Simulation summary

## PbLa2O4 (Cmcm)
BLYP results
harmonic average of the effective mass of holes over crystal directions: 1.359 m₀

## CdHg₄S₅ (Imm2, no. 44), (100) slab, thickness t = 6.2 Å
r²SCAN results
ionization potential: 5.81 eV

## B₃N₂P (R32, no. 155), Si atom occupying a N lattice site (site 2 of 2), site fraction 1/12
PBE+D3(BJ) results
remark: doubtful
net μ_spin per cell: 0.481 Bohr magnetons
largest on-site spin moment: 0.046 Bohr magnetons

## InAlAsSb (P3m1, no. 156), (112̄0) slab, thickness t = 13.0 Å
PBEsol results
electron affinity (EA): 4.15 eV

## Bi₂Te₂Se (R3̄m, no. 166), 2D sheet, 1L
PBE results
CBM effective mass: 0.09 m₀

## GaBSb₂ (R3m, no. 160), Se atom occupying a Sb lattice site (next to 3 B and 1 Ga), site fraction 1/14
r²SCAN results
density of electronic states g(E) within roughly 0.4 eV on either side of the Fermi level: 0.137 states/eV per atom

## β-silicon nitride (P6₃/m, no. 176), In atom occupying a Si lattice site, site fraction 1/12
PBE+D3 results
remark: doubtful: it includes the strain energy of another functional's geometry
substitution energy: 5.75 eV

## La₈O₈TeSSe₂ (C2/m, no. 12)
LAK results
calculated band gap: 2.65 eV

## WMo3S6Se2 (Cm), neutral S vacancy (site 3 of 6), 24-atom cell, from the pure elements
optB88-vdW results
formation enthalpy: 3.34 eV

## Ru₂GeSi (Pmn2₁, no. 31), (010) slab, thickness t = 11.7 Å
PBEsol results
average nearest-neighbor distance ⟨dNN⟩: 2.441 Å
film thickness (nucleus to nucleus): 10.80 Å
shortest interatomic distance d_min: 2.404 Å

## Rh2O3(II)-type alumina, (100) slab, thickness t = 14.2 Å
HSE06 results
electron affinity (EA): 1.57 eV
observed: Al2O3 (phase not stated): electron affinity 1 eV

## rock-salt LaS (Fm-3m)
PBE+SOC results
density of electronic states g(E) within roughly 0.2 eV on either side of the Fermi level: 0.564 states/eV per atom
avg. Fermi velocity vF: 6.982 10⁵ m/s

## AlInO₃ (R3c, no. 161)
PBEsol results
cell length a: 5.150 Å
c lattice constant: 13.34 Å
crystallographic density Dx: 6.172 g/cm³
average nearest-neighbor distance ⟨dNN⟩: 1.935 Å
shortest interatomic distance d_min: 1.893 Å

## TaP (tantalum phosphide) (I4₁md, no. 109)
PBEsol results
cell length a: 3.311 Å
c lattice constant: 11.29 Å
crystallographic density Dx: 11.38 g/cm³
average nearest-neighbor distance ⟨dNN⟩: 2.511 Å
shortest interatomic distance d_min: 2.511 Å
observed: a = 3.32, c = 11.34 Å (body-centred tetragonal, non-centrosymmetric, single crystal, 300 K, x-ray diffraction), density 11.143 g/cm³ (X-ray)

## GdYGe2 (Amm2), (010) surface, 4.3 Å film
LDA+U results
total magnetic moment per atom: 1.96 μB/atom

## alpha-TiPt, (100) slab, thickness t = 13.7 Å
r²SCAN results
density of electronic states g(E) within roughly 0.2 eV on either side of the Fermi level: 0.822 states/eV per atom

## In₄Al₂B₂Sb₃As₅ (Amm2, no. 38)
HSE06 results
remark: doubtful: it includes the strain energy of another functional's geometry
energy of mixing ΔE_mix (reference states: In₂AlBSb₄ and In₂AlBAs₄, both in space group Pmm2): 2.067 meV atom⁻¹

## L10 AuAg (P4/mmm), (110) surface, 12.3 Å film
PW91 results
work function φ: 4.43 eV

## ScAlN2 (P4/mmm), (110) surface, 4.3 Å film
PBE results
electron affinity (EA): 2.53 eV

## BaSrLiReO6 (F-43m)
LDA results
elastic Debye temperature θD: 433.2 K

## AlIn₃O₆ (R3, no. 146)
RPBE results
remark: doubtful: it includes the strain energy of another functional's geometry
formation enthalpy: -1.71 eV/atom

## Tl₃AsSe₃ (thallium arsenic selenide) (R3m, no. 160), (112̄0) slab, thickness t = 14.7 Å
HSE06@PBE results
ionization potential: 4.95 eV

## Y₂CO (R3̄m, no. 166), (101̄0) slab, thickness t = 6.0 Å
r²SCAN results
work function φ: 3.46 eV

## α-zirconium (P6₃/mmc, no. 194), (0001) slab, thickness t = 10.3 Å
PET-OMat-S (machine-learned potential) results
γ_surf: 1.82 J/m^2
observed: Zr (α (hcp), P63/mmc): mean surface energy 1.9 J/m²

## Bi₂S₃ (bismuth sulfide) (R3̄m, no. 166), 2D sheet, 2-layer
HSE06@PBE results
calculated smallest direct gap: 1.422 eV
observed: Bi2S3 (Pnma): smallest direct gap 1.7 eV (electrodeposited film)

## CsRbSnClI5 (Imm2)
r²SCAN results
remark: doubtful: the cell and its end members may not have kept one structure
energy of mixing ΔE_mix (reference states: Cs₂SnClI₅ and Rb₂SnClI₅, both in space group I4mm): 0.685 meV atom⁻¹

## Pb4HfZrSn2O12 (Amm2)
PBEsol results
mean interatomic distance between hafnium and its 6 nearest neighbouring atoms: 2.073 Å

## wurtzite cadmium selenide (P6₃mc, no. 186), neutral Cd-site vacancy, supercell size: 36 atoms
PBEsol results
average outward breathing displacement of the defect's nearest neighbours: -0.214 Å
maximum host-atom displacement: 0.253 Å

## khatyrkite (Al₂Cu), (101) slab, thickness t = 9.5 Å
PET-OMAD-S (machine-learned potential) results
γ_surf: 1.23 J/m^2

## SrIn₂Al₂ (Imm2, no. 44)
PBE results
density of electronic states g(E) within roughly 0.2 eV on either side of the Fermi level: 0.267 states/eV per atom

## ScZr (P3m1, no. 156), neutral Zr-site vacancy (site 5 of 5), supercell of 40 atoms, under scandium-rich conditions
rSCAN results
remark: doubtful: it includes the strain energy of another functional's geometry
formation enthalpy: 2.31 eV

## TiMo (Cmmm, no. 65), (100) slab, thickness t = 11.1 Å
PBE results
γ_surf: 2.45 J/m^2